- tetragonal Ag1 As1 Cu2 Te4 (102) [No. 121]: r2SCAN surface energy γ 0.28 J/m²
- monoclinic Cu1 Ga1 S1 Te1 [No. 9]: HSE06 magnetization M 0.00 Bohr magnetons per atom
- monoclinic K1 P1 Pd1 [No. 14]: r2SCAN average volume per atom 24.4 Å^3/atom
- laurionite-type Pb(OH)I: G0W0 from r2SCAN onset energy of fast electron-initiated impact ionization (G0W0) 6.74 eV, calculated G0W0 quasiparticle gap used in the ionisation rate calculation 4.37 eV, onset of fast hole impact ionization (II) in one-shot GW 7.3 eV, G0W0 electron lifetime at 15 eV above the CBM 0.71 fs
- Ba3SrCa2W2O12 [P1], (011) surface: r2SCAN+rVV10 surface energy γ 1.37 J/m²
- orthorhombic Cu1 Na1 Se2 [No. 58]: AMSET without the carriers' screening of phonons (r2SCAN's bands fitted to HSE06's, with spin-orbit coupling) n-type Seebeck coefficient S (10¹⁹ cm⁻³, 600 K, AMSET) -517 uV/K, Fröhlich scattering rate for electrons in the pristine material at 600 K 95.8 per ps
- orthorhombic O6 Sr1 V2 [No. 62]: Boltzmann equation in r2SCAN r2SCAN BTE coherent share of κ<sub>lat</sub> at 300 K 12.76 %, lattice thermal conductivity anisotropy ratio κ<sub>max</sub>/κ<sub>min</sub> at 300 K (BTE, r2SCAN) 3.75, lattice thermal conductivity along the least conductive direction at 300 K (BTE, r2SCAN) 1.75 W/mK, average frequency-normalised phonon broadening at 300 K at the r2SCAN level 2.3 %, orientation-averaged phonon thermal conductivity at 300 K from r²SCAN Boltzmann transport calculations 3.54 W/mK
- triclinic C2 N2 S2 Sn1 [No. 2]: r2SCAN+rVV10 average volume per atom 19.4 Å^3/atom; vs experiment: volume 19.85 Å³/atom (diffraction)
- Ca2BiO2(AsO4) [Cmc21]: Boltzmann equation in r2SCAN+rVV10 lattice thermal conductivity anisotropy ratio κ<sub>max</sub>/κ<sub>min</sub> at 300 K (BTE, r2SCAN) 2.19, lattice thermal conductivity along the least conductive direction at 300 K (BTE, r2SCAN) 1.31 W/mK, mean fractional phonon linewidth ⟨Γ/ω⟩ at T = 300 K from vdW-corrected r²SCAN 2.9 %, orientation-averaged phonon thermal conductivity at 300 K from r²SCAN Boltzmann transport calculations 2.07 W/mK
- trigonal C1 Hf2 N4 [No. 164]: r2SCAN+rVV10 formation enthalpy -1.34 eV per atom
- tetragonal Be1 Cd1 Te2 [No. 122]: r2SCAN+rVV10 formation enthalpy -0.47 eV per atom
- Sc3InN2 [P63/mmc]: r2SCAN λ⟨ω²⟩ (r2SCAN, with any SOC correction) 357 meV², ω<sub>log</sub> 24.0 meV
- orthorhombic Co3 Zn5 [No. 65]: r2SCAN ρ<sub>calc</sub> 8.37 g cm⁻³, decomposition energy (negative if stable) 65 meV/atom, cohesive energy of the solid 2.70 eV per atom, density of states at the Fermi level 0.29 per eV per atom
- orthorhombic BaH<sub>2</sub>: Boltzmann equation in r2SCAN r2SCAN BTE coherent share of κ<sub>lat</sub> at 300 K 4.00 %, lattice thermal conductivity anisotropy ratio κ<sub>max</sub>/κ<sub>min</sub> at 300 K (BTE, r2SCAN) 1.11, lattice thermal conductivity along the least conductive direction at 300 K (BTE, r2SCAN) 5.21 W/mK, average phonon linewidth-to-frequency ratio at 300 K from the Boltzmann transport equation with r2SCAN 4.70 %, orientation-averaged phonon thermal conductivity at 300 K from r²SCAN Boltzmann transport calculations 5.46 W/mK
- orthorhombic Ga1 Ho1 [No. 63]: optB86b-vdW (remark: 4f moments left out) magnetization M 0.00 Bohr magnetons per atom
- wurtzite HgSe [P63mc]: r2SCAN+rVV10 magnetization M 0.00 Bohr magnetons per atom
- cubic Ag1 Cr2 Te4 [No. 227]: r2SCAN average interband ε<sub>2</sub> from 800 to 2500 nm 12.3, mean absorption cross section per unit volume of a small sphere in water at wavelengths from 700 to 1350 nm 9.1 μm² per μm³, mean absorption cross section per unit volume of a small sphere in water at wavelengths from 400 to 700 nm 13.3 μm² per μm³
- tetragonal Ag1 Ga1 Se4 Zn2 [No. 121]: HSE06 with spin-orbit coupling where it matters, at 300 K conduction-band DOS effective mass from HSE06 0.13 m0
- monoclinic C2 N3 Sc8 [No. 12]: PBEsol formation enthalpy -1.08 eV per atom
- monoclinic Ca1 La1 Mg1 O6 Sb1 [No. 7]: r2SCAN magnetization M 0.00 Bohr magnetons per atom
- tetragonal Al2 Co3 Fe1 (110) [No. 123]: r2SCAN+rVV10 surface energy γ 2.65 J/m²
- tetragonal Al8 Mg1 Ni4 [No. 139]: r2SCAN ρ<sub>calc</sub> 4.39 g cm⁻³, decomposition energy (negative if stable) 42 meV/atom, cohesive energy of the solid 4.23 eV per atom, density of states at the Fermi level 0.33 per eV per atom
- tetragonal Cu4 S4 Ti1 [No. 121]: r2SCANh formation enthalpy -0.78 eV per atom
- cubic B1 Li1 Si1 [No. 216]: a fit to the RPA's screening (on r2SCAN's bands) screening parameter μ 1.33 Å⁻¹